Calculated properties

Y2AgAuTe (P-6m2), at 1.5 GPa / DFT-HSE06 / D(E) averaged from about 0.2 eV below to about 0.2 eV above E_F: 0.760 states/eV per atom
ilmenite-type MgGeO3 (R-3), -0.5% uniaxial strain along [0001] / DFT-PBEsol / calculated E_g: 3.93 eV; vs experiment: unstrained MgGeO3 (Pbca): optical gap = 5.68 eV (polycrystal, 295 K, diffuse reflectance)
Na4Mg2Zn2Sb3As (Fmm2) / AM05 / average electron effective mass: 0.07 m_0
ordered GeSe0.75Te0.25 (Cmmm) / SevenNet-l3i5 (machine-learned potential) / volume per atom: 23.9 Å³ per atom